Computed values

According to rSCAN, Ta₂VC₃ (tantalum vanadium carbide) (space group Immm) has a density of states within about 0.4 eV of the Fermi level of 0.445 states/eV per atom.

At the PBE level, Zr₂TiN₃ (zirconium titanium nitride) (space group I4/mmm) shows a lattice constant a of 3.188 Å and a lattice constant c of 13.50 Å.

According to SCAN, the (100) surface of Ga2S3 (space group Imm2) (9.1 Å film) has an electron affinity of 3.98 eV.

According to PBEsol, chlorine at the selenium position (ClSe) in 3R-MoSSe (space group R3m) (doped with 25% chlorine) has a calculated widest gap near the Fermi level of 0.485 eV and a calculated gap between filled and empty levels of 0.000 eV. Measurements on MoSSe (Janus 1H monolayer, P3m1) find an optical gap of 1.75 eV (monolayer, 77 K, photoluminescence).